SrBi2HfO6 (R3) / r²SCAN+D3(BJ) / computed Eg^dir: 3.564 eV
SiSe2 (Ibam), at 6 GPa / revPBE0 / computed Eg^dir: 3.418 eV
In7P5As2 (R3m) / r²SCAN+SOC / computed Eg^dir: 0.463 eV
Ag3SnF7 (Cm) / PBE0 / computed Eg^dir: 3.520 eV
KICl2 (R-3m) / r²SCAN / computed Eg^dir: 2.696 eV
Au2SnSSe2 (Cmc2_1), in the Ag2SnSSe2 lattice / r²SCAN0 (remark: doubtful) / computed Eg^dir: 1.136 eV
In3GaP3As (Amm2) / evGW0@r²SCAN / computed Eg^dir: 1.300 eV
In5AlAs6 (Pmm2) / HSE / computed Eg^dir: 0.701 eV
Ge2Si (P-3m1), -0.75% isotropic strain within the (0001) plane / GGA-PBEsol / computed Eg^dir: 0.436 eV
AlGeO3 (P-31m), under 5 GPa / HSE / computed Eg^dir: 5.444 eV
Cu2SiS2Te (Imm2), under 12 GPa / HSEsol / computed Eg^dir: 1.902 eV
In3Al2P2As3 (R3m), (0001) biaxial strain, ε∥ = +1%, ε⊥ = 0 / EV93 / computed Eg^dir: 0.932 eV
Mg3CdO4 (Cmmm), at 10 GPa / DD-r²SCANH / computed Eg^dir: 5.971 eV
Ga4P3As (P3m1), -0.5% biaxial strain in the (11-20) plane / PBEsol+D3(BJ) / computed Eg^dir: 0.948 eV
BaCaPtO3 (C2/m), in the BaSrPtO3 lattice / DD-PBE0+SOC / computed Eg^dir: 2.224 eV
calcite-type MgCO3 / optB88-vdW / computed Eg^dir: 5.685 eV
SnGeSi6 (Pm), +2.25% shear strain between [100] and [001] / LC-ωPBE / computed Eg^dir: 4.898 eV
ordered Mg0.25Cd0.75Te (Pmm2), sheared by +2.4% between the [001] and [010] axes / GGA-PBEsol / computed Eg^dir: 0.986 eV
NaCdSb (P63/mmc) / HSE / computed Eg^dir: 0.723 eV
InS (R3m) / HSEsol / computed Eg^dir: 1.565 eV [lab value: InS (orthorhombic, Pnnm): smallest direct gap 2.58 eV (single crystal, 10 K, optical absorption)]
HfTi2S6 (P-31m), in the HfNb2S6 lattice / r²SCAN+D3(BJ) / computed Eg^dir: 0.946 eV
Ta2O5 (C2/m), +2% isotropic strain within the (100) plane / HISS+SOC / computed Eg^dir: 5.614 eV [lab value: unstrained Ta2O5 (Amm2): band gap 4.0 eV (powder, diffuse reflectance)]
ordered GeS0.75Te0.25 (C2/m) / HSE / computed Eg^dir: 0.487 eV
rhombohedral LaAlO3 (R-3c) / DFT-LDA / computed Eg^dir: 3.840 eV [lab value: band gap 5.6 eV (perovskite)]